First-principles data

- Sc2AuCu (space group Fm-3m, cubic): r2SCAN mean atomic volume 18.2 A^3/atom
- ordered Zr4Zn0.5Cd0.5Ga (space group P422, tetragonal): HSE06 mean atomic volume 20.9 A^3/atom
- NbMoN (space group P4/nmm, tetragonal), +2% (001) biaxial strain: MACE-MPA-0 (machine-learned potential) mean atomic volume 12.7 A^3/atom
- NaTlS2 (space group P-6m2, hexagonal): SCAN mean atomic volume 26.1 A^3/atom
- Al2SiS (space group I-42d, tetragonal): PET-MAD-S 1.6 (machine-learned potential) mean atomic volume 21.6 A^3/atom
- PdCu6Ge (space group P-6m2, hexagonal): r2SCAN mean atomic volume 12.4 A^3/atom
- Ti4RuPd (space group P4/mmm, tetragonal), -1% (001) biaxial strain: PBEsol mean atomic volume 15.0 A^3/atom
- Li4AgCl5 (space group R3m, rhombohedral), +2% uniaxial strain parallel to [1-100]: PBEsol mean atomic volume 21.3 A^3/atom
- CuBi2ReO6 (space group C2/m, monoclinic): HSE06 mean atomic volume 13.6 A^3/atom
- AgCuSb (space group F-43m, cubic): r2SCAN mean atomic volume 19.5 A^3/atom
- KLiSnS2 (space group C2/m, monoclinic): PBEsol+D3 mean atomic volume 24.5 A^3/atom
- SrNb2Au2 (space group I4/mmm, tetragonal): LDA mean atomic volume 21.0 A^3/atom
- LiCl (space group P6_3/mmc, hexagonal): HSEsol+SOC mean atomic volume 19.1 A^3/atom; vs measured: LiCl (Fm-3m): volume = 17.00 Å³/atom (diffraction)
- Ti2RuSi2 (space group C2/m, monoclinic): optB88-vdW mean atomic volume 14.9 A^3/atom
- TiNiSi4 (space group P4/mmm), +0.8% biaxial strain in the (100) plane: PBEsol mean atomic volume 14.6 A^3/atom
- HgZnCdSe3 (space group Cc, monoclinic), -2% uniaxial strain parallel to [010]: r²SCAN+D3(BJ)-ATM mean atomic volume 26.3 A^3/atom
- Hf3InN (space group Pmmm, orthorhombic): r2SCAN mean atomic volume 18.0 A^3/atom
- Mg2YSbO6 (space group R-3): PBEsol mean atomic volume 12.5 A^3/atom
- Mn3CrAl2B4 (space group Cm): PET-OMat-S (machine-learned potential) mean atomic volume 9.1 A^3/atom
- ordered In0.6Al0.4P (space group I-4m2, tetragonal): PBEsol mean atomic volume 23.2 A^3/atom
- ZnV2O6 (space group Amm2, orthorhombic), under an applied pressure of 8 GPa: MACE-MPA-0 (machine-learned potential) mean atomic volume 14.1 A^3/atom; vs measured: ZnV2O6 (C2) at ambient pressure: volume = 11.07 Å³/atom (diffraction)
- ordered RbBr0.2I0.8 (space group I4/mmm, tetragonal): PBEsol+D3(BJ) mean atomic volume 43.8 A^3/atom
- ScAlCO (space group R-3m): SevenNet-0 (machine-learned potential) mean atomic volume 11.8 A^3/atom; vs measured: volume = 11.55 Å³/atom (293 K, diffraction)
- ordered Cd0.25Hg0.25Zn0.5Se (space group P-42m, tetragonal): LDA mean atomic volume 24.7 A^3/atom
- ZrTiTa4Mo6 (space group C2/m), at 2.5 GPa: PBEsol mean atomic volume 16.2 A^3/atom
- ZnAlSbSe (space group R3m, rhombohedral): r²SCAN+D3(BJ)-ATM mean atomic volume 25.9 A^3/atom
- TaRhIr2 (space group P4/mmm, tetragonal): r²SCAN+rVV10+SOC mean atomic volume 14.6 A^3/atom
- MgBe3Te4 (space group P-43m, cubic): r2SCAN mean atomic volume 25.3 A^3/atom
- Sc2Pt2Ni2ZnIn (space group P-4m2, tetragonal): HISS mean atomic volume 15.6 A^3/atom
- Sn2SeTe (space group R-3m): PBEsol mean atomic volume 28.6 A^3/atom
- BiAsSe2Te (space group P21/m), at 3 GPa: r²SCAN+rVV10 mean atomic volume 26.2 A^3/atom
- NaCl-type ScAs: PET-OMAD-S (machine-learned potential) mean atomic volume 19.8 A^3/atom; vs measured: volume = 20.39 Å³/atom (diffraction)